DFT results

With PW91, we obtain for Nb2C (space group P-3m1) (remark: doubtful) a mean Fermi velocity ⟨v_F⟩ of 2.797 10⁵ m/s.
With DFT (PBE), we obtain for rhombohedral CoPtOSe (space group R3m) a mean Fermi velocity ⟨v_F⟩ of 3.085 10⁵ m/s.
Calculations on orthorhombic SrSi (space group Cmcm) with DFT (PBE) (remark: doubtful) yield a mean Fermi velocity ⟨v_F⟩ of 3.507 10⁵ m/s.
Calculations on orthorhombic BaSi (space group Cmcm) with DFT (PBE) (remark: doubtful) yield a mean Fermi velocity ⟨v_F⟩ of 2.816 10⁵ m/s.
Calculations on L12 Au3Pt (space group Pm-3m) with DFT (LDA) (remark: doubtful) yield a mean Fermi velocity ⟨v_F⟩ of 6.878 10⁵ m/s.
With DFT (PBEsol), we obtain for WC-type VN (space group P-6m2) a mean Fermi velocity ⟨v_F⟩ of 2.528 10⁵ m/s.
Calculations on Re2Cr (space group P-3m1) with DFT (PBEsol) (remark: doubtful) yield a mean Fermi velocity ⟨v_F⟩ of 4.236 10⁵ m/s.
With DFT (PBE), we obtain for orthorhombic NbTaAsP (space group Imm2) (remark: doubtful) a mean Fermi velocity ⟨v_F⟩ of 3.143 10⁵ m/s.
Calculations on orthorhombic PbMg (space group Pmma) with DFT (LDA) yield a mean Fermi velocity ⟨v_F⟩ of 11.71 10⁵ m/s.
Calculations on rhombohedral AuPd (space group R-3m) with DFT (PBE) yield a mean Fermi velocity ⟨v_F⟩ of 5.152 10⁵ m/s.
Experiment gives EuO (Fm-3m) an ordered moment of 6.9 μB (rock salt, for Eu). With DFT (PBEsol), we obtain for rock salt EuO a mean Fermi velocity ⟨v_F⟩ of 1.470 10⁵ m/s and a maximum local spin moment of 6.516 μ_B.
Calculations on NiTi2 (space group Fm-3m) with DFT (PBEsol) (remark: doubtful) yield a mean Fermi velocity ⟨v_F⟩ of 2.037 10⁵ m/s.
Experimentally, TiCo2Sn (Fm-3m) has an ordered moment of 1.03 μB (for Co, Moment per Co). With DFT (LDA), we obtain for Heusler TiCo2Sn (space group Fm-3m) a mean Fermi velocity ⟨v_F⟩ of 3.021 10⁵ m/s and a maximum local spin moment of 1.070 μ_B.
Calculations on hexagonal ZrN (space group P63/mmc) with DFT (PBEsol) (remark: doubtful) yield a mean Fermi velocity ⟨v_F⟩ of 4.612 10⁵ m/s.
With DFT (PBE), we obtain for Heusler InCo2Fe (space group Fm-3m) a mean Fermi velocity ⟨v_F⟩ of 5.889 10⁵ m/s and a maximum local spin moment of 2.723 μ_B.
With DFT (PBE), we obtain for rhombohedral Ga2NAs (space group R3m) (remark: doubtful) a mean Fermi velocity ⟨v_F⟩ of 4.114 10⁵ m/s.